Simulation summary

DFT-PBEsol run on NaTiSe2 in R-3m, rhombohedral finished: V/N = 20.3 Å³/atom
DFT-r2SCAN run on RuIrCuAg in P4mm finished: V/N = 14.2 Å³/atom
DFT-PBEsol run on Zn2STe in P3m1, at 1 GPa finished: V/N = 23.1 Å³/atom
DFT-PBEsol run on Ta2RhCu in I4/mmm finished: V/N = 14.9 Å³/atom
PET-OMAD-S (machine-learned potential) run on A15 triniobium tin, +0.5% (001) biaxial strain finished: V/N = 18.3 Å³/atom [lab value: unstrained Nb3Sn (Pm-3n): volume 18.64 Å³/atom (diffraction)]
BLYP run on CsCl-type MgRh finished: V/N = 15.9 Å³/atom [lab value: volume 14.88 Å³/atom (diffraction)]
DFT-PBEsol run on CuAu-ordered In0.5Ga0.5P finished: V/N = 22.6 Å³/atom
MACE-MPA-0 (machine-learned potential) run on TiAgAl in I4mm finished: V/N = 16.4 Å³/atom
DFT (LDA) run on ScZn in Fd-3m, cubic finished: V/N = 17.1 Å³/atom [lab value: ScZn (Pm-3m): volume 18.80 Å³/atom (diffraction)]
DFT-PBE run on ordered Al0.25In0.75P in P-43m, cubic finished: V/N = 24.8 Å³/atom
DFT-PBE run on fcc lead, pressurized to 2 GPa finished: V/N = 30.4 Å³/atom [lab value: Pb (Fm-3m) at ambient pressure: volume 30.33 Å³/atom (diffraction)]
DFT-r2SCAN run on yellow thallium(I) iodide finished: V/N = 40.2 Å³/atom [lab value: volume 38.86 Å³/atom (diffraction)]
PET-MAD-S 1.6 (machine-learned potential) run on zinc-blende indium phosphide in F-43m, cubic, pressurized to 4 GPa finished: V/N = 24.3 Å³/atom [lab value: InP (F-43m) at ambient pressure: volume 25.27 Å³/atom (diffraction)]
DFT (LDA) run on NaSbF6 in Fm-3m, at 1.5 GPa finished: V/N = 16.6 Å³/atom [lab value: NaSbF6 (Fm-3m) at ambient pressure: volume 17.13 Å³/atom (diffraction)]
DFT-r2SCAN run on L12 trinickel silicide finished: V/N = 10.4 Å³/atom
PET-OMAD-S (machine-learned potential) run on B1 quicklime, pressurized to 16 GPa finished: V/N = 12.1 Å³/atom [lab value: CaO (Fm-3m) at ambient pressure: volume 13.94 Å³/atom (298 K, diffraction)]
PET-OMAD-S (machine-learned potential) run on zinc telluride in P63/mmc, hexagonal finished: V/N = 23.0 Å³/atom [lab value: ZnTe (F-43m): volume 28.22 Å³/atom (diffraction)]
EAM (force field) run on B2 TiAl in Pm-3m finished: V/N = 17.9 Å³/atom
revPBE run on HfMoC in P3m1 finished: V/N = 14.4 Å³/atom
PET-MAD-S 1.6 (machine-learned potential) run on α-molybdenum diboride in P6/mmm, hexagonal finished: V/N = 8.8 Å³/atom [lab value: volume 8.27 Å³/atom (diffraction)]
MACE-MPA-0 (machine-learned potential) run on antifluorite magnesium stannide in Fm-3m, cubic, pressurized to 3 GPa finished: V/N = 24.4 Å³/atom [lab value: Mg2Sn (Fm-3m) at ambient pressure: volume 25.73 Å³/atom (diffraction)]
WC run on hcp cadmium in P63/mmc, hexagonal, pressurized to 1 GPa finished: V/N = 20.3 Å³/atom [lab value: Cd (P63/mmc) at ambient pressure: volume 21.59 Å³/atom (diffraction)]
DFT-PBE run on zinc-blende beryllium selenide in F-43m, cubic, pressurized to 12 GPa finished: V/N = 15.3 Å³/atom
SCC-DFTB (tight binding) run on hcp Ag in P63/mmc, +2% uniaxial strain along [1-100] finished: V/N = 19.4 Å³/atom [lab value: unstrained Ag (P63/mmc): volume 17.81 Å³/atom (diffraction)]
PET-OMAD-S (machine-learned potential) run on MoB in P-6m2 finished: V/N = 11.1 Å³/atom [lab value: MoB (I41/amd): volume 10.23 Å³/atom (diffraction)]
MS2 run on damiaoite (PtIn2) finished: V/N = 21.4 Å³/atom [lab value: volume 21.48 Å³/atom (diffraction)]
DFT-PBE run on Ti2CN in P4/mmm, tetragonal finished: V/N = 9.8 Å³/atom
DFT-PBEsol run on cesium iodide in Fm-3m, cubic finished: V/N = 55.9 Å³/atom [lab value: CsI (Pm-3m): volume 47.62 Å³/atom (diffraction)]
PET-OMAD-S (machine-learned potential) run on TiMo2 in I4/mmm, tetragonal finished: V/N = 15.3 Å³/atom
LAK run on CrMo in Pm-3m finished: V/N = 14.1 Å³/atom
DFT-PBE run on CdPb2S2Se in I4/mmm, tetragonal finished: V/N = 26.2 Å³/atom
SCAN run on B1 rubidium iodide finished: V/N = 49.8 Å³/atom [lab value: volume 49.21 Å³/atom (diffraction)]